Computed values

Task: estimate the GGA-PBEsol result for In2NP (space group Pmc2_1) (+2% uniaxial strain along [100]).
Answer: volume 20 Å³/atom

Q: What does GGA-PBE give for MoNbCN (space group R3m) (at 6 GPa)?
A: The volume is 11 Å³/atom.

Task: estimate the PW91 result for diamond-cubic Ge (space group Fd-3m).
Answer: volume 24 Å³/atom
Experimentally, Ge (Fd-3m) has a volume of 22.63 Å³/atom (diffraction).

Task: estimate the GGA-PBE result for BaSi2 (space group P6/mmm) (at 0.5 GPa).
Answer: volume 25 Å³/atom
In the lab, BaSi2 (P6/mmm) at ambient pressure shows a volume of 26.87 Å³/atom (diffraction).

Task: estimate the GGA-PBEsol result for the titanium niobium vanadium nitride Ti2NbVN4 (space group C2/m) (+1.2% biaxial strain in the (001) plane).
Answer: volume 10 Å³/atom

Q: What does GGA-PBEsol give for the titanium palladium nickel silicide Ti2PdNiSi4 (space group Pm) (at 1.5 GPa)?
A: The volume is 14 Å³/atom.

Task: estimate the GGA-PBEsol result for L11 NiCu (-1.5% uniaxial strain along [0001]).
Answer: volume 11 Å³/atom

Q: What does PET-OMat-S (machine-learned potential) give for the gallium selenide Ga6Se7 (space group P2_1/m) (at 8 GPa)?
A: The volume is 20 Å³/atom.

Task: estimate the SevenNet-0 (machine-learned potential) result for Cu2CoSnS4 (space group Fmm2) (+2% uniaxial strain along [001]).
Answer: volume 20 Å³/atom
Measurements on unstrained Cu2CoSnS4 (I-42m) find a volume of 19.63 Å³/atom (diffraction).

Task: estimate the MACE-MPA-0 (machine-learned potential) result for the potassium lanthanum tin oxide KLaSn2O6 (space group P4/mmm) (+1.6% biaxial strain in the (001) plane).
Answer: volume 14 Å³/atom

Task: estimate the GGA-PBEsol result for Cd4SeTe3 (space group Pm).
Answer: volume 33 Å³/atom

Q: What does r²SCAN give for Cd2Zn3S3Se2 (space group R3m) (-1.5% uniaxial strain along [0001])?
A: The volume is 23 Å³/atom.

Task: estimate the GGA-PBE result for IrPt2PdSi4 (space group Pm) (+1% biaxial strain in the (001) plane).
Answer: volume 15 Å³/atom

Task: estimate the PET-OMat-S (machine-learned potential) result for the bismuth titanium oxide BiTiO3 (space group Pm-3m).
Answer: volume 12 Å³/atom

Task: estimate the GGA-PBEsol result for CGeSi4 (space group Imm2) (-3% uniaxial strain along [100]).
Answer: volume 16 Å³/atom

Q: What does EAM (force field) give for the W-Mo compound W3Mo4 (space group Fmmm) (+0.8% biaxial strain in the (001) plane)?
A: The volume is 16 Å³/atom.